Computed values

Compound & Symmetry & System & Theory & Remark & Result & measured \\
\hline
NbV$_{2}$Au$_{3}$ & P4/mmm, no. 123 & - & SCAN & - & enthalpy of formation -0.16 eV atom⁻¹ & - \\
HfZr4 & Immm & - & PBEsol & doubtful: the cells may differ in a second way, such as a distortion that only some of them made, so their differences needn't come from the stated change & mean bond length between the Zr site and its 14 nearest neighbours 3.332 Å & - \\
TaPt$_{2}$S$_{3}$Te$_{3}$ & Cm, no. 8 & - & HSE06+D3(BJ) & - & calculated energy band gap 0.00 eV & - \\
K$_{2}$CdSiS$_{4}$ & I$\bar{4}$2m, no. 121 & - & HSE06 & - & density 2.919 g/cm3; average nearest-neighbor distance ⟨d$_{NN}$⟩ 2.472 Å; length of lattice vector a 7.775 Å; length of lattice vector c 6.531 Å; mean bond length between the S site and its 2 nearest neighbours 2.363 Å & - \\
β-cristobalite SiO$_{2}$ & I$\bar{4}$2d, no. 122 & +3% shear strain between [110] and [001] & r²SCAN & - & calculated minimum direct energy gap 6.495 eV & unstrained SiO2 (P42/mnm): optical gap = 8.75 eV (single crystal, 290 K, optical absorption threshold) \\
Ca3BBiO3 & P63/mmc & - & SCAN+rVV10 & - & enthalpy of formation -2.59 eV atom⁻¹ & - \\
MgHg3ZnTe5 & R3m & +1.2% uniaxial strain along [11-20] & PBEsol & without LO-TO splitting & ω$_{max}$(Γ) 257 cm-1 & - \\
VIr & Pmma & on the lattice of CrIr & r2SCAN+SOC & - & calculated energy band gap 0.00 eV & - \\
Y$_{6}$N$_{3}$S$_{2}$O & C2/m, no. 12 & - & PBEsol & - & calculated energy band gap 0.00 eV & - \\
Pb2CuAuO4 & P4/mmm & - & HISS & without LO-TO splitting & ω$_{max}$(Γ) 701 cm-1 & - \\
CsBa$_{2}$TlI$_{6}$ & R3, no. 146 & - & PET-MAD-S 1.6 (machine-learned potential) & - & bulk elastic modulus 12 GPa & - \\
Bi$_{2}$TaNbO$_{8}$ & P2, no. 3 & - & PBEsol & - & bulk elastic modulus 130 GPa & - \\